Formula	Symmetry	System	Theory	Result	measured
KMgSb	P4/nmm	-	DFT-r2SCAN	ΔE$_{f}$ -0.75 eV/atom	-
HfFeCo	Imma	-	DFT-r2SCAN	maximum local moment m$_{max}$ 2.51 μB; saturation magnetization 0.80 T; magnitude of the spin polarization at the Fermi level 32 %	-
TlI	Fm-3m	-	an optimally tuned hybrid (PBE-based)	tuned short-range Hartree–Fock exchange fraction 41.1 %; spread Ω of the Wannier function used in the optimal tuning 5.21 Å²	-
Y$_{2}$Ni$_{3}$B$_{6}$	Cmmm	-	DFT-PBE	shear modulus μ 136 GPa; tensile modulus 328 GPa	-
HgBrF	Pnma	-	DFT-r2SCAN	crystallographic density D$_{x}$ 6.68 g/cm³; energy above the lowest-energy combination of other phases 13 meV/atom; cohesive energy per atom 1.95 eV/atom	-
SrFe2O3Cl2	Immm	-	r2SCAN+U	volume 17.0 A^3/atom	-
CaGaSn	P3m1	-	r2SCAN+rVV10	volume 25.6 A^3/atom	-
LiMgGa$_{2}$	I4/mmm	-	the RPA on formation and cohesion (on PBEsol's orbitals)	E$_{coh}$ (RPA) 2.26 eV/atom; RPA formation energy -0.23 eV/atom	-
MnGa$_{2}$O$_{4}$	Imma	-	r2SCAN+U	net magnetization 0.00 μB per atom	-
Ag2MgF6	P21/c	-	DFT-r2SCAN	net magnetization 0.00 μB per atom	-
BaMgGe	P4/nmm	-	DFT-r2SCAN	shear modulus μ 24.8 GPa; tensile modulus 60 GPa	-
Hf2AsON	P3m1	-	r2SCANh	volume 14.5 A^3/atom	-
ZrPd2	P3112	no spin	DFT-PBE	volume 17.3 A^3/atom	-
Na$_{2}$Li$_{2}$BaTe$_{3}$	P4mm	element: Ba	PBEsol, harmonic	1D u$_{rms}$ (Ba, 298 K, PBEsol) 0.169 Å	-
LaVO$_{3}$	Imma	-	DFT-r2SCAN	net magnetization 0.00 μB per atom	-
EuPO$_{3}$	P312	-	DFT-HSE06	calculated band gap E$_{g}$ 3.14 eV	-
W2O3Cl4	C2/m	-	r2SCAN+rVV10	ΔE$_{f}$ -1.67 eV/atom	-
Rb$_{3}$NiCl$_{5}$	P6$_{3}$/mcm	-	r2SCAN+U	ΔE$_{f}$ -1.75 eV/atom	-
BeGaReO$_{6}$	P1	-	r2SCAN+rVV10	crystallographic density D$_{x}$ 4.70 g/cm³; cohesive energy per atom 5.60 eV/atom	-
UOF$_{4}$	R3m	-	r2SCAN+rVV10	crystallographic density D$_{x}$ 5.86 g/cm³; energy above the lowest-energy combination of other phases 28 meV/atom; cohesive energy per atom 5.52 eV/atom	-
LiBe(CO$_{3}$)F	Cc	-	DFT-HSE06	calculated minimum direct energy gap 8.10 eV; crystallographic density D$_{x}$ 1.92 g/cm³; energy above the lowest-energy combination of other phases 13 meV/atom	-
UMoB$_{4}$	Cmmm	-	DFT-r2SCAN	crystallographic density D$_{x}$ 9.88 g/cm³; density of states at the Fermi level 0.388 per eV per atom	-
MgFe$_{2}$As$_{2}$	P-4m2	-	DFT-r2SCAN	calculated band gap E$_{g}$ 0.50 eV	-
Ce$_{12}$Ni$_{2}$Sn$_{3}$	I4/mmm	-	DFT-r2SCAN	maximum local moment m$_{max}$ 1.18 μB; saturation magnetization 0.43 T; magnitude of the spin polarization at the Fermi level 36 %; lowest energy among non-FM spin configurations, referenced to FM 30 meV per magnetic atom	-
Fr$_{2}$BiNpO$_{6}$	Fm-3m	-	DFT-r2SCAN	ΔE$_{f}$ -2.08 eV/atom	-
ordered Mg$_{0.25}$Zn$_{0.75}$Se	P-43m	-	DFT-r2SCAN	volume 23.6 A^3/atom	-
MgTa$_{3}$H$_{5}$	Cm	compare: mixture	LDA against the same mixture	LDA energy relative to the mixture of competing phases -9 meV/atom	-
SnMo$_{6}$S$_{8}$	R-3	-	DFT-PBEsol	volume 17.9 A^3/atom	volume 18.43 Å³/atom (diffraction)
CsMoP$_{2}$Se$_{7}$	C2	-	DFT-r2SCAN	ΔE$_{f}$ -0.46 eV/atom	-
AuPS$_{4}$	P4$_{2}$/mcm	-	DFT-PBE	net magnetization 0.00 μB per atom	-
Gd2PtAl6Si4	R-3m	-	DFT-PBE	crystallographic density D$_{x}$ 5.05 g/cm³; energy above the lowest-energy combination of other phases -11 meV/atom; cohesive energy per atom 4.51 eV/atom; density of states at the Fermi level 0.29 per eV per atom	-
BaU2Po6	Immm	-	DFT-PBE	ΔE$_{f}$ -0.56 eV/atom	-